DFT results

rhombohedral InGaO3 (R32), -2.4% biaxial strain in the (0001) plane by PBE (remark: doubtful) => directionally averaged hole effective mass (harmonic mean) 2.304 m₀, strain energy E_s 15.68 meV per atom
trigonal Ge2SbInTe5 (P3m1) by SCAN (remark: doubtful: it includes the strain energy of another functional's geometry) => enthalpy of formation -0.12 eV atom⁻¹
CsCl-type RbI (Pm-3m), on the lattice of KI by PBE (remark: without LO-TO splitting) => ω_max(Γ) 72 cm⁻¹ [experiment: RbI (Fm-3m): highest zone-centre phonon 76 cm⁻¹ (film, far-infrared transmission)]
Rb2Te (P63/mmc), at 3 GPa by vdW-DF-cx => m_e* 0.24 m₀
rhombohedral ordered AlAs0.5Sb0.5 (R3m), +4.5% shear strain between [1-100] and [0001] by GW (G0W0 from PBE) => calculated direct band gap 1.345 eV
rhombohedral RuCo3 (R-3m) by PBEsol => cell length a 2.534 angstrom, lattice parameter c 24.24 angstrom, ρ 10.27 g/cm3, average distance from each atom to its closest neighbor 2.459 angstrom
carbon, 2D form, +3.2% biaxial strain in its plane by GFN1-xTB (tight binding) => strain energy E_s 73.50 meV per atom, mean normal membrane stress (tension positive) 13.04 N/m
Ruddlesden-Popper distrontium titanate (I4/mmm), -2% biaxial strain in the (110) plane by LAK => calculated band gap 2.58 eV [experiment: Sr2TiO4 (I4/mmm): optical gap 3.46 eV (from a Tauc plot for an indirect gap, at an unstated temperature, by diffuse reflectance, on a powder)]
NiAl2 (P-3m1) by r2SCAN (remark: without LO-TO splitting) => ω_max(Γ) 371 cm⁻¹
trigonal W3SnSSe7 (P3m1) by GFN1-xTB (tight binding) (remark: doubtful: it relaxed to a cell whose proportions differ from the given one's by over 8%) => average DOS within approximately ±0.4 eV of the Fermi level 0.144 states/eV per atom
MoS2, sheet by HSE06 => valence band maximum below the vacuum level 6.34 eV
marcasite ferrous disulfide, +2% biaxial strain in the (001) plane by PBE => strain energy E_s 10.54 meV per atom, average of the two in-plane principal stresses (tension taken as positive) 6.160 GPa
Pb7S6Se (C2/m), +2% uniaxial strain along [001] by PBEsol => strain energy E_s 1.733 meV per atom, uniaxial stress (+ tensile, − compressive) 1.085 GPa
In2GaAlO6 (R3), +1.5% biaxial strain in the (11-20) plane, other dimensions held by PBEsol => average distance from each atom to its closest neighbor 1.970 angstrom, distance from aluminum to the closest atom in its first coordination shell 1.900 angstrom, distance from Al to its farthest first-shell neighbor 2.033 angstrom
trigonal LiSbSe2 (P3m1) by MACE-MPA-0 (machine-learned potential) => lowest optical-branch frequency at the BZ center (negative for an imaginary mode) 56.98 cm⁻¹
wurtzite CdS (P63mc) by GW (G0W0 from PBE) => calculated band gap 2.04 eV [experiment: band gap 2.4 eV (bulk)]
tetragonal CsPb2Cl5 (I4/mcm), on the lattice of CsPb2Br5 by LDA => m_e* 0.74 m₀
orthorhombic Cr2AsBr2I (Pmm2) by rev-vdW-DF2 => ρ 5.145 g/cm3, average distance from each atom to its closest neighbor 2.534 angstrom, cell length a 3.707 angstrom, lattice constant b 5.444 angstrom, lattice parameter c 7.447 angstrom, average distance from the As site to its 2 nearest neighbors 2.452 angstrom
trigonal ordered Ge0.875Si0.125 (P3m1), -1.5% uniaxial strain along [11-20] by PBEsol => average lateral strain 0.304 %
Hf2ZrGeO8 (P2) by r2SCAN (remark: doubtful: it includes the strain energy of another functional's geometry) => enthalpy of formation -3.28 eV atom⁻¹
tetragonal Ca2ZrSnO6 (P4/mmm), on the lattice of Pb2ZrSnO6 by LDA => calculated direct band gap 2.432 eV
tetragonal Mn2OSe (P-4m2) by mBJ => largest single-site spin moment (m_max) 4.089 μ_B
orthorhombic IrCo4Al7 (Pmmm), -0.5% biaxial strain in the (001) plane by PBE => cell length a 4.148 angstrom, lattice constant b 5.262 angstrom, lattice parameter c 8.146 angstrom, ρ 5.761 g/cm3, average distance from each atom to its closest neighbor 2.422 angstrom, distance from cobalt to the closest atom in its first coordination shell 2.401 angstrom
orthorhombic PbGeSSe (Pmc21) by revPBE (remark: doubtful: it includes the strain energy of another functional's geometry) => enthalpy of formation -0.32 eV atom⁻¹
tetragonal rutile tin(IV) oxide by r2SCAN => calculated direct band gap 1.769 eV [experiment: band gap 3.7 eV (n-type)]
trigonal GeSiCSn (P3m1) by PBE => volume per atom 19.0 Å³ per atom
galena (lead monosulfide) (Fm-3m) by AM05 => calculated band gap 0.27 eV [experiment: band gap 0.41 eV (bulk)]
tetragonal CSi9 (I-4) by PBEsol (remark: without LO-TO splitting) => ω_max(Γ) 695 cm⁻¹
cubic tungsten(VI) sulfide (Pm-3m) by SevenNet-l3i5 (machine-learned potential) (remark: doubtful: it includes the strain energy of another functional's geometry) => energy per atom referenced to the P4/nmm structure 158.6 meV per atom
Bi4SeTe5, sheet, +3.6% uniaxial strain in its plane, at right angles to a shortest lattice vector by PBE+D3(BJ) => valence band maximum below the vacuum level 5.32 eV
trigonal SrScGeH (P3m1), on the lattice of SrAlGeH by PBEsol => calculated band gap 0.80 eV
TiSeTe, sheet by PBE => in-plane ⟨Y_2D⟩ 54.84 N/m